formula	symmetry	theory	result	experimental value
1:2 ordered perovskite Ba3MgNb2O9	-	r2SCAN0	computed energy gap 5.46 eV	-
Cs2HfF6	P-3m1	PBE+D3	computed energy gap 7.35 eV	-
NaBH4	P4_2/nmc, tetragonal	MS2	unit-cell parameter a 4.293 Å; c-axis length 5.762 Å	a = 4.332, c = 5.869 Å (10 K, neutron powder diffraction)
spinel HgCr2S4	-	DFT (r2SCAN)	total magnetic moment per atom 0.86 μB/atom	saturation moment per atom 0.764 μB (spinel)